| Compound | Symmetry | System | experiment | Theory | Remark | Result |
|---|---|---|---|---|---|---|
| tetragonal diplatinum silicide | - | copper dopant on a silicon site (Cu_Si), 1 in every 8 substituted | - | r²SCAN+rVV10 | doubtful: the cell's symmetry or starting geometry may have kept it from a lower structure | electronic density of states near the Fermi level (within about 0.4 eV) 0.250 states/eV per atom |
| monoclinic Cd1 Mg1 O5 Zn3 | Cm | neutral magnesium self-interstitial (Mgᵢ), 30-site supercell | - | mTASK | - | calculated largest Eg near the Fermi energy 1.611 eV; calculated HOMO-LUMO gap 1.611 eV |
| CaMnRhP2 | I-4m2 | (100) surface, 5.9 Å film | - | GGA-PBEsol | doubtful | electronic density of states near the Fermi level (within about 0.2 eV) 0.679 states/eV per atom; spin polarization near the Fermi level -23.21 %; maximum atom-resolved spin moment 2.368 μ_B |
| (010) monoclinic Ag1 Al3 Ga2 surface | C2/m | 13.0 Å thin film | - | GGA-PBEsol | - | electronic density of states near the Fermi level (within about 0.2 eV) 0.372 states/eV per atom |
| Cl3 Co1 K1 | - | (10-10) film, ~12 Å thick, indexed on the ordered crystal's axes, outermost K replaced by Cs | - | r²SCAN | - | maximum atom-resolved spin moment 2.610 μ_B |
| (100) monoclinic Al1 Fe1 Ni4 surface | C2/m | 3.8 Å thin film | - | PBEsol+SOC | - | surface energy γ 2.6 J m-2 |
| trigonal Au1 Ni2 Se3 | P-3m1 | - | - | r²SCAN | - | lattice parameter along the a axis 7.023 Å; lattice constant c 5.036 Å |
| Ta3Cr5N4 | P4mm | Mo substituting for Cr (site 5 of 5), 10% Mo | - | MS1 | doubtful | electronic density of states near the Fermi level (within about 0.4 eV) 0.287 states/eV per atom; spin polarization near the Fermi level -16.36 %; net spin magnetisation per cell 2.799 μ_B; maximum atom-resolved spin moment 2.525 μ_B |
| Al3BP3As | Pmm2 | - | - | GGA-PBEsol | without LO-TO splitting | highest phonon wavenumber at q = 0 (without LO–TO splitting) 621 cm⁻¹ |
| trigonal ZrCl (zirconium(I) chloride) | P-3m1 | sheet, 1-layer | - | rVV10 | - | electronic density of states near the Fermi level (within about 0.2 eV) 0.568 states/eV per atom |
| rhombohedral Sn₂S₃ (ditin trisulfide) | R-3 | - | Sn2S3 (Pnma): volume = 23.28 Å³/atom (diffraction) | rev-vdW-DF2 | - | cell volume per atom 25 Å^3/atom |
| perovskite YGaO₃ | Pnma | - | - | optB86b-vdW | - | calculated largest Eg near the Fermi energy 4.118 eV; calculated HOMO-LUMO gap 4.118 eV |
| GeSi6C | R3m | (11-20) surface, 5.5 Å film | - | BLYP | - | work function φ 4.5 eV |
| tetragonal Ir3 Pt1 | P4/mmm | neutral missing iridium atom (v_Ir) (next to 12 Ir), 48-site supercell | - | HSE12 | - | electronic density of states near the Fermi level (within about 0.4 eV) 0.740 states/eV per atom |
| triclinic Mo2 Si4 V9 Zr1 | P1 | closely spaced dopants | - | HSE | - | electronic density of states near the Fermi level (within about 0.4 eV) 0.749 states/eV per atom |
| Ir2Si | Pnma | Al substituting for Si, 1 in 8 | - | MS1 | - | electronic density of states near the Fermi level (within about 0.4 eV) 0.448 states/eV per atom |